At the PET-OMat-S (machine-learned potential) level, Ru2CoNiSi8 (space group Cm) shows a volume of 13.9 Å³ per atom.

According to DFT (PBEsol), marcasite-type RuAs2 (ε_biax = +2.4% in the (001) plane) has a lattice constant a of 5.562 Å, a lattice constant b of 6.319 Å, a lattice constant c of 2.932 Å, a density of 8.087 g/cm³, a mean distance to the nearest neighbour of 2.490 Å and a shortest distance from As to its first shell of neighbours of 2.490 Å. Experimentally, RuAs2 (Pnnm) has a = 5.41, b = 6.17 Å (on the paper's own axes). Experimentally, unstrained RuAs2 (loellingite, Pnnm) has a density of 8.364 g/cm³ (298 K).